DFT results

According to PET-OMAD-S+D3(BJ) (machine-learned potential), BiAsSe₂Te [R3m, #160] has an elastic stiffness constant C44 of 41.44 GPa and a Voigt-Reuss-Hill Poisson ratio ν_VRH of 0.300.
At the PET-OMat-S (machine-learned potential) level, Ni₂Au₂CdGe [P6̄m2, #187] shows an elastic stiffness constant C44 of 7.63 GPa, a Voigt-Reuss-Hill Poisson ratio ν_VRH of 0.433, a longitudinal wave velocity of the polycrystalline aggregate of 3.552 km/s, a polycrystalline shear wave velocity of 1.220 km/s and an elastic Debye temperature θD of 165.6 K.
According to PET-OMAD-S+D3(BJ) (machine-learned potential), Li₂NbBiO₆ [R3, #146] has an elastic stiffness constant C44 of 45.80 GPa, a Voigt-Reuss-Hill Poisson ratio ν_VRH of 0.233, a longitudinal wave velocity of the polycrystalline aggregate of 4.905 km/s, a polycrystalline shear wave velocity of 2.895 km/s and an elastic Debye temperature θD of 426.3 K.
At the Stillinger-Weber (force field) level, ordered Cd₀.₂₅Hg₀.₂₅Zn₀.₅Te [P3m1, #156] shows an elastic stiffness constant C44 of 15.58 GPa.
At the MACE-MPA-0 (machine-learned potential) level, K₂PtF₄ [I4/mmm, #139] shows an elastic stiffness constant C44 of 12.25 GPa, a Voigt-Reuss-Hill Poisson ratio ν_VRH of 0.358, a longitudinal wave velocity of the polycrystalline aggregate of 3.477 km/s, a polycrystalline shear wave velocity of 1.634 km/s and an elastic Debye temperature θD of 204.5 K.
According to GFN1-xTB (tight binding), Ga₅AlAs₅Bi [P3m1, #156] has an elastic stiffness constant C44 of 18.72 GPa, a Voigt-Reuss-Hill Poisson ratio ν_VRH of 0.296, a longitudinal wave velocity of the polycrystalline aggregate of 4.030 km/s, a polycrystalline shear wave velocity of 2.168 km/s and an elastic Debye temperature θD of 244.2 K.
According to PBE, VCoSi [F-43m] has an elastic stiffness constant C44 of 112.5 GPa, a Voigt-Reuss-Hill Poisson ratio ν_VRH of 0.269, a longitudinal wave velocity of the polycrystalline aggregate of 7.624 km/s, a polycrystalline shear wave velocity of 4.289 km/s and an elastic Debye temperature θD of 599.2 K.
At the MACE-MPA-0 (machine-learned potential) level, wurtzite AlSb [P6₃mc, #186] shows an elastic stiffness constant C44 of 22.46 GPa, a Voigt-Reuss-Hill Poisson ratio ν_VRH of 0.297, an estimated Vickers hardness (empirical correlation) of 3.664 GPa, a longitudinal wave velocity of the polycrystalline aggregate of 4.510 km/s, a polycrystalline shear wave velocity of 2.425 km/s and an elastic Debye temperature θD of 259.6 K. In experiments on AlSb (F-43m), the Poisson's ratio is 0.26 (polycrystal, 298 K), the Knoop hardness is 4 GPa, the longitudinal speed of sound is 4.91 km/s and the transverse speed of sound is 2.84 km/s. In experiments on AlSb (zincblende, F-43m), the Debye temperature is 292 K (300 K).
According to PET-OMAD-S (machine-learned potential), SrAlSiH [P3m1, #156] has an elastic stiffness constant C44 of 43.54 GPa, a Voigt-Reuss-Hill Poisson ratio ν_VRH of 0.192, a longitudinal wave velocity of the polycrystalline aggregate of 5.715 km/s, a polycrystalline shear wave velocity of 3.529 km/s and an elastic Debye temperature θD of 439.2 K.
At the PET-OMat-S (machine-learned potential) level, Ni₂Ag₂CdGe [P6̄m2, #187] shows an elastic stiffness constant C44 of 21.64 GPa, a Voigt-Reuss-Hill Poisson ratio ν_VRH of 0.373, a longitudinal wave velocity of the polycrystalline aggregate of 4.064 km/s, a polycrystalline shear wave velocity of 1.829 km/s and an elastic Debye temperature θD of 246.9 K.
According to GFN1-xTB (tight binding), hexagonal GaP has an elastic stiffness constant C44 of 30.92 GPa, a Voigt-Reuss-Hill Poisson ratio ν_VRH of 0.268, an estimated Vickers hardness (empirical correlation) of 5.721 GPa, a longitudinal wave velocity of the polycrystalline aggregate of 5.675 km/s, a polycrystalline shear wave velocity of 3.196 km/s and an elastic Debye temperature θD of 374.8 K. As measured, GaP (F-43m) has a Poisson's ratio of 0.31 (single crystal), a Knoop hardness of 9.45 GPa (25 g load, varies by ±1550 MPa with indenter orientation), a longitudinal speed of sound of 6.33 km/s and a transverse speed of sound of 3.75 km/s. As measured, GaP (zincblende, F-43m) has a Debye temperature of 456 K.
According to PBEsol, face-centered cubic Cu has an elastic stiffness constant C44 of 89.29 GPa, a Voigt-Reuss-Hill Poisson ratio ν_VRH of 0.343, a longitudinal wave velocity of the polycrystalline aggregate of 5.109 km/s, a polycrystalline shear wave velocity of 2.501 km/s and an elastic Debye temperature θD of 370.0 K. As measured, it has a C44 of 75.7 GPa (fcc), a Poisson's ratio of 0.34 (fcc, 293 K), a longitudinal speed of sound of 4.759 km/s (293 K), a transverse speed of sound of 2300 m/s (fcc) and a Debye temperature of 315 K (3-layer polytype, calorimetric, fitted where Cm = half of 3R).
At the PET-OMAD-S (machine-learned potential) level, Hf₄AlC₃ [P6₃/mmc, #194] shows an elastic stiffness constant C44 of 114.6 GPa.
At the PBE level, SrHg [Pm-3m] (on the lattice of CaHg) shows an elastic stiffness constant C44 of 33.27 GPa, a Voigt-Reuss-Hill Poisson ratio ν_VRH of 0.320, a longitudinal wave velocity of the polycrystalline aggregate of 3.201 km/s, a polycrystalline shear wave velocity of 1.647 km/s and an elastic Debye temperature θD of 182.1 K.
At the PW91 level, Li₃Pb [Fm3̄m, #225] shows an elastic stiffness constant C44 of 31.86 GPa and a Voigt-Reuss-Hill Poisson ratio ν_VRH of 0.237.
According to CHGNet 0.3.0 (machine-learned potential), ScInO₃ [R3c, #161] has an elastic stiffness constant C44 of 56.59 GPa, a Voigt-Reuss-Hill Poisson ratio ν_VRH of 0.328, a longitudinal wave velocity of the polycrystalline aggregate of 6.223 km/s, a polycrystalline shear wave velocity of 3.149 km/s and an elastic Debye temperature θD of 451.7 K.